crystal, symmetry, system, method, remark, result, measured
Ga4P3As, Amm2, -, DFT-PBE, -, E_f -0.4 eV/atom, -
Ca2SbPSe6, Fm-3m, -, SevenNet-0 (machine-learned potential), without LO-TO splitting, highest optical phonon frequency at Γ 253 cm-1, -
MnAu2, I4/mmm, -, optB88-vdW, -, DOS within ~0.2 eV of EF 0.327 states/eV per atom; spin polarization near EF -6.73 %; maximum spin magnetic moment on a single atom 4.017 μB, "ordered moment 3 μB (CaC2 type, for Mn)"
ZrTiO4, Pc, -, DFT-PBE, -, atomic volume 11 Å^3/atom, -
GaAs (gallium arsenide), -, -, PBE+D3(BJ), -, calculated band-gap energy 0.4 eV, band gap 1.43 eV (bulk)
ZrNbCN, P4/mmm, -, DFT-r2SCAN, -, DOS within ~0.2 eV of EF 0.356 states/eV per atom; mean carrier speed at the Fermi energy 8.064 10⁵ m/s, -
SnS2 (tin disulfide), I-42d, -, r2SCAN+rVV10, -, atomic volume 27 Å^3/atom, -
rock-salt tin arsenide, Fm-3m, -, DFT-PBEsol, -, theoretical density 6.887 g/cm³; avg. NN distance rNN 2.858 angstrom; lattice constant a 5.716 angstrom; average of the 6 shortest interatomic distances from the As site 2.858 angstrom, "a = 5.721 Å (rock salt (NaCl type), powder XRD)"
CsKFe4As4, Cmmm, -, MACE-MPA-0 (machine-learned potential), -, softest optical mode frequency at q = 0 (negative if unstable) 63.32 cm-1, -
TlFeO3, R-3c, -, DFT-PBE, -, lattice constant a 5.444 angstrom; lattice parameter c 13.27 angstrom; theoretical density 9.019 g/cm³; avg. NN distance rNN 2.033 angstrom; minimum first-shell distance around O 1.979 angstrom; maximum distance from O to its first-shell neighbors 1.979 angstrom, -
alpha-nickel(II) sulfide, P6_3/mmc, +1.2% biaxial strain in the (0001) plane, DFT-PBEsol, without LO-TO splitting, highest optical phonon frequency at Γ 287 cm-1, unstrained NiS (R3m): highest zone-centre phonon 370 cm⁻¹ (Raman)
NiTlOF3, P2_1, -, PBE+U, -, lattice constant a 5.649 angstrom; b lattice parameter 5.017 angstrom; lattice parameter c 5.943 angstrom; interaxial angle β in the conventional cell 104.0 °, -
Sr2Hf7O16, R-3, -0.75% biaxial strain in the (0001) plane, DFT-PBE, -, lattice constant a 6.355 angstrom; lattice parameter c 26.93 angstrom; theoretical density 8.890 g/cm³; avg. NN distance rNN 2.114 angstrom; minimum first-shell distance around Hf 2.037 angstrom; maximum distance from Hf to its first-shell neighbors 2.305 angstrom, -
Nb5Se4, I4/m, -, DFT-PBEsol, -, DOS within ~0.2 eV of EF 0.541 states/eV per atom, -
ordered Hg0.5Mg0.5Se, P3m1, P3m1 order with 38% unlike pairs, DFT-PBE, doubtful: it includes the strain energy of another functional's geometry, energy per atom referenced to the P63mc atomic arrangement -5.857 meV atom⁻¹, -
TiSi3O8, P-3m1, P3m1 order with 20% unlike pairs, rigid-ion Morse (force field), -, atomic volume 18 Å^3/atom, -
InGa2AlSb4, Cm, -, PET-OMAD-S (machine-learned potential), without LO-TO splitting, highest optical phonon frequency at Γ 306 cm-1, -
GeSi3C4, Pmm2, -2% biaxial strain in the (001) plane, r2SCAN+rVV10, -, atomic volume 11 Å^3/atom, -
ordered AlP0.25As0.75, Pmm2, -, AM05, -, E_f -0.4 eV/atom, -
Cs2Pb2ClBr5, Fmm2, -1.6% biaxial strain in the (010) plane, SevenNet-l3i5 (machine-learned potential), -, strain energy per atom 2.171 meV atom⁻¹; average in-plane stress (σxx + σyy)/2 (tensile > 0) -0.542 GPa, -
In3GaSe3S, -, "sheet, -0.75% biaxial strain in its plane", DFT-r2SCAN, -, "strain energy per atom 1.036 meV atom⁻¹; average in-plane stress σ2D (+ tensile, − compressive) -0.626 N/m", -
D022 vanadium trialuminide, -, -, DFT (LDA), -, atomic volume 14 Å^3/atom, -
Ge4ScBi3Te10, Pm, +1.5% biaxial strain in the (001) plane, r2SCANh, "doubtful: the step to a band edge, which was taken from another method's bands, may not hold here", calculated minimum vertical band gap 1.106 eV, -
KMnTiF7, Cmcm, -, PBE+U, -, magnetization M 0.5 μ_B/atom, -